{"formula": "Au1 Ga1 S1 Se1", "case": "atomically thin sheet", "xc": "DFT-LDA", "remark": "without LO-TO splitting", "highest-frequency Γ mode without LO–TO splitting [cm^-1]": 373}
{"formula": "Ag5 Cu1 Sn2", "sg": "Pmm2", "xc": "PBEsol+D3", "remark": "doubtful: it includes the strain energy of another functional's geometry", "E_form [eV atom⁻¹]": -0.04}
{"formula": "Cr2 Sb1 Te1", "sg": "P-6m2", "xc": "DFT (PBEsol)", "mean atomic volume [Å^3/atom]": 20.1}
{"formula": "MgBiSbSe4", "sg": "C2/m", "case": "-1% uniaxial strain along [100]", "xc": "DFT (PBE)", "calculated electronic band gap [eV]": 0.99}
{"formula": "AlB5N5Sb", "sg": "Cm", "xc": "rev-vdW-DF2", "remark": "doubtful: it includes the strain energy of another functional's geometry", "E_form [eV atom⁻¹]": -0.87}
{"formula": "Hf1 N8 Si5", "sg": "I-4", "xc": "PBE+rVV10L", "CBM effective mass [m₀]": 0.48}
{"formula": "I2 K1 Na1", "sg": "R-3m", "case": "under biaxial strain of -3% in the (0001) plane", "xc": "DFT (PBEsol)", "ε_⊥ (normal to the (0001) plane) [%]": 2.986}
{"formula": "In4GaN2As3", "sg": "R3m", "xc": "DFT (PBE)", "electronic density of states near the Fermi level (within about 0.2 eV) [states/eV per atom]": 0.146}
{"formula": "Hf1 O6 Pb2 Ti1", "sg": "Pmm2", "case": "under biaxial strain of -3% in the (001) plane", "xc": "SevenNet-l3i5 (machine-learned potential)", "mean atomic volume [Å^3/atom]": 14.4}
{"formula": "Pt1 S4 Se4 Sn2 Zr1", "case": "atomically thin sheet, uniaxially strained in-plane by +3%, normal to a shortest lattice vector", "xc": "PBE0@PBE", "calculated minimum direct energy gap [eV]": 1.667}
{"formula": "hcp Ag", "sg": "P63/mmc", "xc": "DFT (PBE)", "remark": "without LO-TO splitting", "highest-frequency Γ mode without LO–TO splitting [cm^-1]": 153}
{"formula": "Al1 Cd1 Zn1", "sg": "P4mm", "case": "-3% strain along [110], no Poisson relaxation", "xc": "PBE+D3(BJ)", "calculated electronic band gap [eV]": 0.00}
{"formula": "hexagonal-diamond Ge", "xc": "Tersoff (force field)", "modulus of rigidity (Hill average) [GPa]": 58.08, "Young's modulus (Voigt–Reuss–Hill average) [GPa]": 138.8, "elastic constant C11 [GPa]": 156.7, "elastic constant C12 [GPa]": 39.41, "elastic constant C13 [GPa]": 31.25, "elastic constant C33 [GPa]": 164.9, "measured": "Ge (Fd-3m): Young's modulus 128 GPa; Ge (diamond, Fd-3m): shear modulus 56.6 GPa (isotropic polycrystal average)"}
{"formula": "Ba1 O6 Pb1 S1", "sg": "F-43m", "xc": "r2SCAN meta-GGA", "remark": "without LO-TO splitting", "highest-frequency Γ mode without LO–TO splitting [cm^-1]": 766}
{"formula": "ScPO4", "sg": "I-4", "xc": "HSE06 hybrid DFT", "calculated electronic band gap [eV]": 6.69, "measured": "ScPO4 (I41/amd): band gap 7.2 eV"}
{"formula": "Al2 Cd1 O6 Sn1", "sg": "P-3m1", "xc": "MACE-MPA-0+D3(BJ) (machine-learned potential)", "bulk elastic modulus [GPa]": 120}